In experiments on CaMg2Bi2 (P-3m1) at ambient pressure, the bulk modulus is 37 GPa (synchrotron XRD in a diamond anvil cell). Within PBEsol, CaMg₂Bi₂ (P3̄m1) (under 1 GPa) is found to have a bulk modulus K of 42 GPa.